Calculated properties

formula & space group & lab value & method & result \\
\hline
CaMg$_{7}$B$_{2}$ & No. 156 & - & r²SCAN & net magnetic moment μ 0.0 μ_B/atom \\
NaRuAs & No. 129 & - & phonons alone in PBEsol, at 300 K & electron mean free path at 300 K 13.2 nm \\
NaLuF4 & P21/c & - & r²SCAN & density ρ 5.03 g/cm3; E$_{compound}$ − E$_{competing}$ phases 94 meV atom⁻¹; cohesive energy of the solid 5.35 eV atom⁻¹ \\
Bi$_{2}$Ge$_{3}$Te$_{6}$ & No. 160 & volume 28.37 Å³/atom (diffraction) & r2SCAN+D4 & V/N 31 Å3/atom \\
YAl & No. 63 & - & r²SCAN & maximum magnetic moment on an individual atom 0.15 μB; volume magnetization μ$_{0M}$ 0.09 T; absolute value of the spin polarization at E$_{F}$ 21 %; energy by which FM order is favored over the best competing order 26 meV per magnetic atom \\
K$_{2}$Na$_{3}$Au$_{5}$H$_{15}$ & No. 69 & - & r²SCAN & V/N 13 Å3/atom \\
PbZrF6 & P2/c & - & r2SCAN+rVV10 & net magnetic moment μ 0.0 μ_B/atom \\
Li$_{8}$SnO$_{6}$ & No. 148 & - & r²SCAN & high-frequency dielectric constant ε$_{∞}$ (r2SCAN) 3.05 \\